Task: estimate the revPBE+D3 result for GaN.
Answer: high-frequency dielectric constant ε∞ 5.84
In the lab, it shows an electronic permittivity of 5.4 (wurtzite).

Q: What does G0W0@r2SCAN give for Cs3Sb2Br9 (space group P-3m1) (on the r2SCAN+rVV10 structure)?
A: The computed energy band gap is 3.18 eV.
In the lab, it shows an optical gap of 2.52 eV (powder, absorption edge).